Simulation summary

Compound & Space group & lab value & Functional & Formation energy from the elements [eV/atom] \\
\hline
β-UO3 & P21 & formation enthalpy -1220 kJ/mol (β) & PBE0 & -3.25 \\
K$_{2}$SO$_{4}$ & Pnma, #62 & formation enthalpy -344.3 kcal/mol (298 K) & HSE06+D3 & -2.06 \\
ZrSe3 & P21/m & - & GGA-PBEsol & -1.09 \\
Bi12GeO20 & I23 & - & revPBE+D3 & -1.27 \\
wurtzite-stannite Cu2CdGeS4 & Pmn21 & - & GGA-PBEsol & -0.44 \\
Heusler Co$_{2}$FeGe & Fm$\bar{3}$m, #225 & formation enthalpy -46 kJ/mol, or -0.12 eV per atom (give or take 0.022, at 298 K, by direct synthesis calorimetry) & GGA-PBE & -0.15 \\
B2 PdAl & Pm-3m & PdAl (phase not stated): formation enthalpy -180 kJ/mol, or -0.95 eV/atom & GGA-PBEsol & -0.90 \\
Heusler Ni2HfAl & Fm-3m & formation enthalpy -232.8 kJ/mol (high-temperature direct synthesis calorimetry) & LAK & -0.57 \\